| formula | symmetry | case | theory | remark | result | expt. |
|---|---|---|---|---|---|---|
| In5P2AsSb2 | Cm | neutral V_In (next to 1 P and 3 Sb), supercell size: 30 atoms | r²SCAN+D3(BJ) | doubtful: the moment doesn't fit the electron count, so bands are partly filled on this k-mesh | net spin moment of the cell 0.778 μB; largest spin moment on one atom 0.259 μB | - |
| rock-salt BaO | Fm-3m | (001) surface, 8.2 Å film | rigid-ion Morse (force field) | - | surface energy 0.6 J/m2 | - |
| Sn4GeSeTe4 | R3m | - | HSE06 hybrid DFT | - | calculated band gap 0.5 eV | - |
| (0001) hexagonal close-packed iridium surface | - | film 6.7 angstroms in thickness | vdW-DF-C09 | - | density of states within about 0.2 eV of the Fermi level 1.638 states/eV per atom | - |
| NbTaN2 | P-6m2 | neutral V_N, relative to the pure elements, supercell of 36 atoms | DFT (PBEsol) | - | defect formation energy 3.1 eV | - |
| Ga4Te2SeS | P3m1 | neutral V_Ga (site 4 of 4), supercell size: 32 atoms | PBE+D3(BJ) | - | calculated gap between filled and empty levels 0.000 eV | - |
| Sn2Pb3S3Se2 | Cm | - | DFT (PBEsol) | - | calculated gap between filled and empty levels 0.024 eV | - |
| SnSi2Ge3 | P2 | Bi substituting for Si (site 1 of 3), 1 in 8 | PET-OMat-S (machine-learned potential) | - | substitution energy 0.8 eV | - |
| C-type lanthanum sesquioxide | - | Ba_La (site 2 of 2), 1/16 substitution | HSE06+D3(BJ) | - | calculated widest gap near the Fermi level 4.678 eV; calculated gap between filled and empty levels 0.000 eV; net spin moment of the cell 1 μB; largest spin moment on one atom 0.093 μB | La2O3 (C-form, Ia-3): optical gap = 5.6 eV (film, onset of strong absorption, UV absorption edge) |
| Al2CS | R3m | - | r2SCAN meta-GGA | - | volume 15 Å³/atom | - |
| Pt2GeSi | Pmn21 | (100) surface, 3.7 Å film | optB88-vdW | doubtful: it includes the strain energy of another functional's geometry | surface energy 1.0 J/m2 | - |
| ScSnSe2I | I-4m2 | - | DFT (PBE) | - | calculated widest gap near the Fermi level 0.703 eV; calculated gap between filled and empty levels 0.703 eV | - |
| SiC | P63/mmc | (11-20) surface, 8.6 Å film | r2SCAN meta-GGA | doubtful: it includes the strain energy of another functional's geometry | surface energy 2.8 J/m2 | SiC (phase not stated): mean surface energy = 2.8 J/m² (ceramic) |
| Sb2Se3 | Pnma | sheet, 2 layers | HSEsol | - | electron affinity 4.2 eV | Sb2Se3 (Pnma): electron affinity = 4.15 eV |
| InAl2GaP4 | Cm | - | DFT (PBE) | - | volume 22 Å³/atom | - |
| HAlS2 | - | sheet | r²SCAN+D3(BJ)-ATM | - | mean in-plane Young's modulus of the sheet 86.66 N/m | - |
| zirconium diarsenide | Pnma | - | DFT (PBEsol) | - | volume 19 Å³/atom | volume = 18.87 Å³/atom (diffraction) |
| zirconium | Cmcm | Ca_Zr, biaxial ε∥ = -1.5% on (10-10), 12.5% Ca | r²SCAN+rVV10 | doubtful: the average over energy may be far from the value at the Fermi level itself, and can even change the other way | density of states within about 0.4 eV of the Fermi level 0.992 states/eV per atom | - |
| (010) SnGeO4 surface | Cmmm | film 13.3 angstroms in thickness | MACE-MPA-0+D3(BJ) (machine-learned potential) | - | surface energy 1.4 J/m2 | - |
| (010) In2Pd surface | I4/mmm | film 9.1 angstroms in thickness | DFT (PBEsol) | - | calculated band gap 0.0 eV | - |
| SnBeAs2 | R3m | - | DFT-LDA | doubtful | density of states within about 0.2 eV of the Fermi level 0.026 states/eV per atom | - |
| molybdenum digermanide | - | (001)-oriented film, with a thickness of about 12 Å | DFT-LDA | - | calculated band gap 0.0 eV | - |
| GeSc2SeTe3 | Imm2 | - | AM05 | doubtful: the gap is so narrow that the bands may be crossed or inverted | calculated band gap 0.1 eV | - |
| MoCaSrBaO6 | F-43m | - | HSE06@PBE | - | calculated band gap 3.9 eV | - |
| (11-20) CuAu6 surface | R-3m | film 7.3 angstroms in thickness | DFT (PBE) | - | surface energy 1.0 J/m2 | - |
| Hf2CN | R-3m | - | DFT (PBE) | - | density of states within about 0.4 eV of the Fermi level 0.223 states/eV per atom | - |
| HgBa | R-3m | - | DFT (PBEsol) | - | volume 34 Å³/atom | - |
| (11-20) GaScN2 surface | P3m1 | film 8.4 angstroms in thickness | DFT (PBEsol) | - | surface energy 1.4 J/m2 | - |
| AlGaScN3 | P3m1 | - | DFT (PBEsol) | - | calculated band gap 2.5 eV | - |
| In4AgNi5CoPd | Pmm2 | - | DFT (PBE) | - | density of states within about 0.4 eV of the Fermi level 0.848 states/eV per atom; spin polarisation near the Fermi level -16.28 %; largest spin moment on one atom 0.925 μB | - |
| hafnium germanate | Cmmm | neutral Ge_Hf, relative to the pure elements, supercell of 24 atoms | MACE-MPA-0+D3(BJ) (machine-learned potential) | - | defect formation energy 5.8 eV | - |
| HfSSe | P-3m1 | 2D slab, 1-layer | DFT-LDA | - | electron affinity 5.3 eV | - |